First-principles data

formula	space group	case	functional	remark	E_f [eV/atom]	experiment
Ti2Fe4AlGa	No. 51	2/2 SL	r²SCAN	doubtful	-0.2	-
TaNbN2	No. 25	2/2 SL	SCAN+rVV10	doubtful: it includes the strain energy of another functional's geometry	-1.4	-
SrNiSn	No. 12	-	LDA	doubtful: it includes the strain energy of another functional's geometry	-0.5	-
Mn2FeIr2CoGa2	No. 115	-	r2SCAN+rVV10	doubtful: it includes the strain energy of another functional's geometry	-0.3	-
GeSeS	No. 115	2/2 SL	r²SCAN	doubtful: it includes the strain energy of another functional's geometry	-0.3	-
InIr5	No. 164	-	LDA	doubtful: it includes the strain energy of another functional's geometry	0.2	-
USbTe	P4/nmm	-	MACE-MPA-0 (machine-learned potential)	-	-0.6	-
Fe3Al	Pm-3n	-	PBEsol	-	-0.1	Fe3Al (Fm-3m): formation enthalpy = -78 kJ/mol, or -0.202 eV/atom (assessed experimental data)
HfV2P	No. 63	-	r²SCAN	-	-0.9	-
BaCaPt4Bi2Sb2	No. 6	1/1 SL	LDA	doubtful: it includes the strain energy of another functional's geometry	-0.6	-
AlB2	No. 191	-	r2SCAN+rVV10	doubtful: it includes the strain energy of another functional's geometry	-0.1	formation enthalpy = -67 kJ/mol, or -0.231 eV/atom (hexagonal)
TaRu	P4/nmm	-	r²SCAN	-	-0.2	-
SrLaCo	No. 63	-	PBEsol	-	0.0	-
TiGe	No. 62	-	r²SCAN	-	-0.6	-
ScZr3P2	I4mm	-	HSE06	-	-1.1	-
MoWIrCo	No. 123	2/2 SL	r²SCAN	-	-0.1	-
TaIrP	No. 62	-	MACE-MPA-0 (machine-learned potential)	-	-0.7	-
AlYAg2	No. 225	-	HSE06	doubtful: it includes the strain energy of another functional's geometry	-0.4	-
YGaGe2	No. 123	-	PBEsol	-	-0.5	-
Ba2TaNbO6	No. 123	1/1 SL	LDA	doubtful: it includes the strain energy of another functional's geometry	-3.3	-
YPt2B2C	I4/mmm	-	HSE06	-	-0.7	-
SrIrRhB2	No. 22	1/1 SL	r²SCAN	-	-0.7	-
IrSnSe	No. 14	-	AM05	doubtful: it includes the strain energy of another functional's geometry	-0.4	-
Zr3Ti3Sn2	No. 164	2/2 SL	LDA	doubtful: it includes the strain energy of another functional's geometry	-0.3	-
NiPtAuZn	No. 123	1/1 SL	LDA	doubtful: it includes the strain energy of another functional's geometry	-0.2	-
Co2V2Se3S3	No. 6	1/1 SL	r²SCAN	-	-0.7	-
Ta2Nb2FePt	No. 65	2/2 SL	SevenNet-0 (machine-learned potential)	-	-0.3	-
VMn2	No. 139	-	PET-OMat-S (machine-learned potential)	-	-0.1	-
HfZrNb2	No. 35	-	r²SCAN	-	0.1	-
Ti2Ge	I4/mcm	-	LDA	-	-0.6	-
Cu4TiGeSe3S3	No. 8	1/1 SL	r²SCAN	-	-0.6	-
Ti2Si	No. 129	-	LDA	-	-0.7	-